Calculated properties

Sc4ZrFe5 in P4/mmm, no. 123, under 6 GPa by r2SCAN → Debye temperature from elastic constants 393.6 K
zinc-blende Si0.5Ge0.5 by HSE06 → theoretical smallest direct gap 2.581 eV
B2 YZn in Pm-3m by r2SCAN → N(E) within ~0.2 eV of EF 0.895 states/eV per atom, mean Fermi speed 3.903 10⁵ m/s
CeIrGe3 in I4mm, no. 107 by HISS → theoretical energy gap 0.0 eV [experiment: band gap = 0 eV (BaNiSn3 type, a metal, no gap)]
Sc2FeCo3 in R-3m, +1.6% biaxial strain in the (0001) plane by TASK → net magnetization 0.8 μB per atom
La2AgAuO4 in P-1, no. 2, uniaxial strain ε = +2% along [010] by DD-r²SCANH → theoretical energy gap 3.4 eV
PtNi2CuCo4 in P4mm, no. 99 by EAM (force field) → C44 100.3 GPa, VRH Poisson's ratio 0.340, isotropic aggregate VP 4.820 km s⁻¹, aggregate shear-wave velocity VS 2.376 km s⁻¹, Debye temperature from elastic constants 351.1 K
Mg2Hg3Te5 in I-4m2, +1.6% biaxial strain in the (001) plane, other dimensions held by HSE06 → nearest-neighbor distance averaged over all atoms 2.845 Å, shortest Te–neighbor distance in the first coordination shell 2.829 Å, maximum distance from Te to its first-shell neighbors 2.875 Å
TiTaCo4Ir2 in Pmm2 by BEEF-vdW (remark: doubtful) → mean atomic volume 13 Å3/atom
LuCrRh6 in P4/mmm, no. 123 by PBEsol → C33 351.4 GPa, C44 145.7 GPa, VRH Poisson's ratio 0.270, isotropic aggregate VP 5.723 km s⁻¹, aggregate shear-wave velocity VS 3.214 km s⁻¹, Debye temperature from elastic constants 440.0 K
Ni3PtAg5 in Imm2, no. 44, spin polarization neglected by BEEF-vdW → N(E) within ~0.4 eV of EF 1.085 states/eV per atom
FeSeO in P2_1/c, no. 14 by PBEsol+DMFT (remark: doubtful: the result may owe much to the strain of another method's geometry) → largest local d moment surviving at long times in the paramagnet 0.158 Bohr magnetons
RbO3I in R3m, no. 160 by PET-OMAD-S (machine-learned potential) → mean atomic volume 18 Å3/atom [experiment: RbO3I (Pm-3m): volume = 18.47 Å³/atom (diffraction)]
MgY2Ag in Amm2 by HSE06 (remark: doubtful: it includes the strain energy of another functional's geometry) → E_form -0.1 eV atom⁻¹
U3Fe2NiAl3 in P-62m, no. 189 by PBEsol (remark: doubtful) → N(E) within ~0.2 eV of EF 1.646 states/eV per atom, electron spin polarization in an energy window around EF 54.05 %, largest atomic spin magnetic moment 1.128 Bohr magnetons
C8H7ClO2Ru in P-1, no. 2 by r²SCAN+D3(BJ) → crystallographic density Dx 2.056 g/cm3, nearest-neighbor distance averaged over all atoms 1.225 Å, lattice parameter along the a axis 6.747 Å, unit-cell parameter b 7.568 Å, unit cell dimension c 9.430 Å, mean radius of the first coordination shell around the chlorine site 2.419 Å
Sb5Se4 in I4/m, no. 87 by PET-OMAD-S (machine-learned potential) → E_form 0.0 eV atom⁻¹
L10 TiIr by r2SCAN → lattice parameter along the a axis 2.920 Å, unit cell dimension c 3.488 Å, crystallographic density Dx 13.41 g/cm3, nearest-neighbor distance averaged over all atoms 2.703 Å, shortest Ti–neighbor distance in the first coordination shell 2.703 Å, maximum distance from Ti to its first-shell neighbors 2.920 Å [experiment: a = 2.915, c = 3.468 Å (tetragonally distorted CsCl type)]
KLiNb2Se6 in R3 by PBEsol (remark: without LO-TO splitting) → highest optical phonon frequency at Γ 291 cm⁻¹
TaMoAsBi in Imm2, no. 44 by r2SCAN → theoretical energy gap 0.0 eV
C4H4I2 in P-1, no. 2 by DD-RSH-CAM → theoretical energy gap 4.9 eV
Hf2CoCu3Al2 in P3m1, no. 156, uniaxial strain ε = +1.6% along [11-20] by r2SCAN → lattice parameter along the a axis 4.135 Å, unit cell dimension c 7.944 Å, crystallographic density Dx 9.230 g/cm3, nearest-neighbor distance averaged over all atoms 2.502 Å, shortest Cu–neighbor distance in the first coordination shell 2.473 Å, maximum distance from Cu to its first-shell neighbors 2.791 Å
C10H4N2S2 in P2_1/c, no. 14, (010)-plane biaxial strain: +3% by r²SCAN+D3(BJ) → directional harmonic mean hole mass ⟨1/mh*⟩⁻¹ 2.596 m0
Ca3GeO5 in I4/mcm, no. 140 by PBEsol → B0 95 GPa
ordered Hg0.5Cd0.5Se0.5Te0.5 in P-4m2, no. 115 by r2SCAN → mean atomic volume 32 Å3/atom
C6H2Ga2Cl2O4 in P-1, no. 2, +1.6% strain along [100], no Poisson relaxation by vdW-DF2 → theoretical smallest direct gap 1.413 eV
TiMnCo6 in P4/mmm, no. 123 by r2SCAN (remark: doubtful) → crystallographic density Dx 8.090 g/cm3, nearest-neighbor distance averaged over all atoms 2.544 Å, lattice parameter along the a axis 3.598 Å, unit cell dimension c 7.235 Å, average Co-site bond length (12 nearest neighbors) 2.549 Å
Cr3Mo3Ge2 in R32, no. 155 by r2SCAN → mean atomic volume 13 Å3/atom
Zr4GaSiC2 in P-6m2 by PBEsol → N(E) within ~0.2 eV of EF 0.347 states/eV per atom
Hf3SSe3Te2 in Cm, no. 8, (100)-plane biaxial strain: +0.8% by HSE06+D3(BJ) → theoretical energy gap 0.5 eV
Pb4H6Cl10Si4 in P-1, no. 2, under 1.5 GPa by r²SCAN+D3(BJ) → theoretical energy gap 2.1 eV
Ag7Co3 in C2/m, no. 12 by r2SCAN → N(E) within ~0.2 eV of EF 0.449 states/eV per atom, electron spin polarization in an energy window around EF -44.42 %, largest atomic spin magnetic moment 2.050 Bohr magnetons